First-principles data

crystal & space group & case & measured & theory & remark & result \\
\hline
Sn5MgO6 & P4mm & at 6 GPa & - & r2SCAN+D3(BJ) & - & lattice parameter along the a axis 3.769 Å; c lattice constant 12.81 Å; theoretical density 6.513 g/cc; average nearest-neighbor distance 2.130 Å; shortest Mg–neighbor distance in the first coordination shell 1.939 Å; maximum distance from Mg to its first-shell neighbors 1.939 Å \\
WMoN2 & Pmc21 & (010) biaxial strain, ε = -1.6% & - & DFT (PBEsol) & - & near-Fermi-level density of states (DOS, window half-width ≈ 0.2 eV) 0.412 states/eV per atom; ⟨σ_∥⟩ (tension positive) -12.23 GPa \\
LiAlH4 & P-43m & +0.75% biaxial strain in the (110) plane & - & rSCAN & - & computed band gap 4.3 eV \\
Mg6S2Se3Te & P3m1 & - & - & DFT-LDA & - & computed band gap 1.4 eV \\
MgLa2SiO6 & P4/mmm & - & - & DFT (PBEsol) & - & computed band gap 3.1 eV \\
orthorhombic KNbO3 & - & - & highest zone-centre phonon 601 cm⁻¹ (orthorhombic perovskite, ceramic, Raman) & DFT (PBEsol) & doubtful: the cell may not be fully relaxed; without LO-TO splitting & maximum zone-center phonon frequency (no LO-TO splitting) 574 cm⁻¹ \\
cubic perovskite KCdF3 & - & - & - & WC & - & B_0 61 GPa \\
TaWCo6 & P-6m2 & - & - & DFT (PBEsol) & doubtful & net spin moment 0.0 μB per atom \\
Zn4S3Se & P3m1 & uniaxial strain ∥ [11-20]: +1% & - & Stillinger-Weber (force field) & - & E_strained − E_unstrained 0.495 meV/atom; longitudinal stress in uniaxial tension (+) or compression (−) 0.797 GPa \\
layered perovskite Sr2MoO4 & I4/mmm & - & - & DFT (PBE) & - & average volume per atom 14 Å³ per atom \\
BaSrZr2O6 & P4/mmm & - & - & HSE06 hybrid DFT & - & computed band gap 4.8 eV \\
InGaSb2 & P3m1 & uniaxial strain ∥ [1-100]: +1.5% & - & DFT (PBE) & - & mean transverse strain ε_trans -0.342 % \\
WReTe4 & P-6m2 & under 1.5 GPa pressure & - & DFT-LDA & - & near-Fermi-level density of states (DOS, window half-width ≈ 0.2 eV) 0.589 states/eV per atom \\
Pb4Sn2P2O13 & Imm2 & - & - & DFT (PBEsol) & - & hole effective mass m_h* harmonically averaged over directions 0.859 m_e \\
Sc4InN5 & Immm & - & - & r2SCAN meta-GGA & - & maximum distance from N to its first-shell neighbors 2.328 Å \\
Mo6Co7 & R-3m & -0.8% biaxial strain in the (0001) plane & unstrained Mo6Co7 (R-3m): volume 12.90 Å³/atom (diffraction) & EAM (force field) & - & average volume per atom 13 Å³ per atom \\
Pb2ZrSnO6 & P4/mmm & - & - & r2SCAN meta-GGA & - & average volume per atom 14 Å³ per atom \\
Na2O & Fm-3m & +1.5% shear strain between [001] and [110] & - & optB88-vdW & - & E_strained − E_unstrained 0.401 meV/atom; shear stress σ_s 0.530 GPa \\
Bi3Sb & Pm & - & - & DFT (PBEsol) & - & average volume per atom 34 Å³ per atom \\
α-Sn & - & uniaxial strain ∥ [111]: -1.5% & unstrained Sn (Fd-3m): volume 34.19 Å³/atom (diffraction) & PET-MAD-S 1.6 (machine-learned potential) & - & average volume per atom 35 Å³ per atom \\
B2 HfPt & Pm-3m & - & - & r2SCAN meta-GGA & - & near-Fermi-level density of states (DOS, window half-width ≈ 0.2 eV) 0.729 states/eV per atom; average Fermi velocity 6.589 10⁵ m/s; polycrystalline shear modulus in the Voigt-Reuss-Hill approximation 36.30 GPa; VRH Young's modulus 102.6 GPa; C11 227.3 GPa; C12 180.9 GPa \\
Zn2Hg2S2TeSe & Pm & -0.5% biaxial strain in the (001) plane & - & DFT (PBE) & - & average volume per atom 27 Å³ per atom \\
spinel CdCr2O4 & - & FM & - & TASK & - & maximum local spin moment 2.936 μ_B \\
WMoS4 & - & nanosheet & - & DFT (PBE) & - & EA 4.1 eV \\